Calculations on Y5Mg4In17Sn4N30 [P3] with r2SCAN yield a net moment of 0.00 μB per atom.
With HSE06, we obtain for Ba₁₁InSb₂As₇ [Iba2, #45] a calculated band gap of 1.44 eV.
Calculations on HgNi₃O₂(TeO₃)₂ [R3̄m, #166] with r2SCAN+U yield an energy of formation of -1.10 eV per atom.
Calculations on Zn(NH₂)Cl [I4mm, #107] with r2SCAN yield a net moment of 0.00 μB per atom.
With r2SCAN, we obtain for YCoGe [P4/nmm, #129] a bulk modulus of 89 GPa.
With r2SCAN+rVV10, we obtain for KSn3OsF3 [Pm-3m] an energy of formation of -1.62 eV per atom.
With Boltzmann equation in the hybrid HSE06, we obtain for NaTa₃Ir₃CuSnGeSb₂ [R3m, #160] (temperature: 300) a mean lattice thermal conductivity at 300 K by the Boltzmann equation in HSE06 of 7.72 W/(m K), a mean width of the phonons, as a share of their frequency, in HSE06 at 300 K of 0.5 % and a share of the lattice thermal conductivity that is tunnelling between modes at 300 K by the Boltzmann equation in HSE06 of 1.30 %.
Calculations on RbMnZrF₇ [Cmcm, #63] with r2SCAN+U+rVV10 yield an energy of formation of -3.59 eV per atom.
Calculations on CaHfV₂O₈ [I4̄, #82] with r2SCAN yield a bulk modulus of 151 GPa.
With r2SCAN+rVV10, we obtain for MgAlAsSe [Pmn21] a bulk modulus of 62 GPa.
Calculations on Cs₂HgSiTe₄ [C2/c, #15] with DD-r2SCANH with spin-orbit coupling yield a calculated band gap of 2.11 eV.
Calculations on WMn₂P₁₂ [C2/c, #15] with r2SCAN yield a static permittivity of 26.1.
With r2SCAN, we obtain for HfO₂ [Pnma, #62] a bulk modulus of 179 GPa. Experiment gives it a bulk modulus of 340 GPa (PbCl2 type).
Calculations on the (001) surface plane of Mg₂MnNb₂O₈ [C2/c, #15] with r2SCAN+U yield a surface energy of 1.14 J/m².
With r2SCAN+rVV10, we obtain for Cs5AgSi3Te9 [P213] a calculated band gap of 1.69 eV.
With r2SCAN, we obtain for La₃Rh₉SiB₅ [P6̄2m, #189] a net moment of 0.00 μB per atom.
Calculations on Ag₂ZnSiTe₄ [I4̄2m, #121] (temperature: 600, bands: hse06, carriers: holes, doping: 19) with strained cells' stresses (r2SCAN) yield a longitudinal modulus, as AMSET was given it of 69 GPa.
With r2SCAN, we obtain for the (101̄0) surface plane of Sc₃NiAl₃Ge₂ [P6̄2m, #189] (spin-unpolarized) a surface energy of 1.25 J/m².
With PBEsol, we obtain for the (202̄3) surface plane of Mo₂SiAs [P6̄m2, #187] a surface energy of 2.35 J/m².
Calculations on SeOF₂ [Pca2₁, #29] with r2SCAN+D4 yield a volume of 15.7 Å³ per atom. Experiment gives SeOF2 (Pca21) a volume of 16.44 Å³/atom (diffraction).
With r2SCAN+DMFT at 600 K with no U on the anions, paramagnetic, from the conductivity under 0.5 eV, we obtain for CdNi2O4 [R-3m] (double counting: following, bands: r2scan, kelvin: 600, wavelength: 5000) a plasma energy of the conductivity under 0.5 eV by DMFT of 2.05 eV.
With r2SCAN, we obtain for Hg₂SnSiP₄ [I4̄, #82] a volume of 23.2 Å³ per atom.
Calculations on AlBS₃ [C2/m, #12] with r2SCAN yield a depth of absorption at 30.4 nm by TDDFT of 287.0 nm, a depth of absorption at 58.4 nm by TDDFT of 19.8 nm, a reflectance at 30.4 nm by TDDFT of 0.21 % and a reflectance at 58.4 nm by TDDFT of 8.7 %.
Calculations on TaW2C2 [R-3m] with r2SCAN yield an energy of formation of -0.23 eV per atom.